Simulation summary

When Rb4MgP2 (R-3m) is calculated with HSE06, the computed lowest direct band-gap energy E_dir is 1.195 eV.

When In3Ga2Sb3Te3 (Pmm2) is calculated with r²SCAN, the average distance from In to its 4 nearest neighbors is 2.818 Å.

Measurements on SnO2 (P42/mnm) find a band gap of 3.6 eV (300 K, optical). When pyrite-type stannic oxide (Pa-3) is calculated with revM11, the computed lowest direct band-gap energy E_dir is 8.293 eV.

We ran PET-OMat-S (machine-learned potential) on La3FeBi (R3m) and found that its atomic volume is 29.8 Å^3/atom.

We ran DD-r²SCANH on SrAl2TiO6 (R-3) (in the BaAl2TiO6 lattice) and found that its computed lowest direct band-gap energy E_dir is 6.734 eV.

When spinel cadmium aluminate (under +3% shear between [110] and [001]) is calculated with G0W0+BSE, the refractive index at 589 nm including excitonic effects is 1.879.

When Zn6S5Te (Cm) (ε_[010] = -1%, uniaxial) is calculated with Stillinger-Weber (force field), the strain energy Es is 0.774 meV atom⁻¹ and the uniaxial normal stress (compression negative) is -1.139 GPa.

When K3Ta2BiO9 (P-3m1) is calculated with PBEsol, the elastic tensor component C33 is 281.2 GPa, the elastic tensor component C44 is 133.4 GPa, the isotropic Poisson ratio (VRH) is 0.233, the polycrystalline P-wave velocity is 6.714 km/s, the speed of sound (shear waves, polycrystal) is 3.962 km/s and the Debye temperature derived from elastic moduli is 553.0 K.

When Mg5ZnS2Te4 (P3m1) (+1.2% biaxial strain in the (0001) plane) is calculated with HSE06, the a-axis length is 4.387 Å, the lattice constant c is 21.25 Å, the D_calc is 3.571 g/cm^3, the mean NN distance is 2.600 Å, the shortest S nearest-neighbour distance is 2.348 Å and the d_max from S to its first coordination shell is 2.605 Å.

When TaIrPtZn (I-4m2) is calculated with r²SCAN-L, the average DOS within approximately ±0.4 eV of the Fermi level is 0.363 states/eV per atom.

We ran PBEsol on B2 CoFe (Pm-3m) (+2.4% biaxial strain in the (110) plane) (remark: without LO-TO splitting) and found that its maximum zone-center phonon frequency (no LO-TO splitting) is 257 cm⁻¹.

We ran r²SCAN+D3(BJ)-ATM on VS2IBr (P-1) and found that its effective mass of electrons is 1.54 m₀.

We ran r²SCAN on Zn2GaAl (C2/m) (at 16 GPa) and found that its a-axis length is 8.856 Å, its cell length b is 2.684 Å, its lattice constant c is 4.603 Å, its D_calc is 7.006 g/cm^3, its mean NN distance is 2.648 Å and its shortest Al nearest-neighbour distance is 2.658 Å.

When CaLa2GeN (P4/mmm) is calculated with TM, the formation energy is -0.96 eV per atom.

We ran PBEsol on TiPdGe (F-43m) ((110)-plane biaxial strain: +0.75%) and found that its strain energy Es is 1.437 meV atom⁻¹ and its average in-plane stress (tensile positive) is 1.802 GPa.

We ran MN12-SX on Li6S2Se (I4/mmm) ((001)-plane biaxial strain: +1.5%) and found that its computed band gap is 3.96 eV.